Computed values

At the DFT-HSE06 level, MgMnAu2 in Fm-3m shows a calculated band gap of 0.00 eV. Experimentally, unstrained RuGe (B20 cubic, P213) has a band gap of 0.15 eV (ceramic, electrical resistivity). At the r2SCAN0 level, B20 RuGe in P2_13 (+1.5% uniaxial strain parallel to [001]) (remark: doubtful) shows a calculated band gap of 1.26 eV. According to DFT-r2SCAN, Ge4SnO5 in I4 has a mass density of 5.239 g cm⁻³, a mean nearest-neighbour distance of 1.923 angstrom, a lattice parameter a of 8.056 angstrom, a c lattice constant of 4.779 angstrom and a mean distance between the germanium site and the 6 closest atoms of 2.473 angstrom. At the rev-vdW-DF2 level, FeC6Ge2N6 in P-3 shows a mean nearest-neighbour distance of 1.331 angstrom.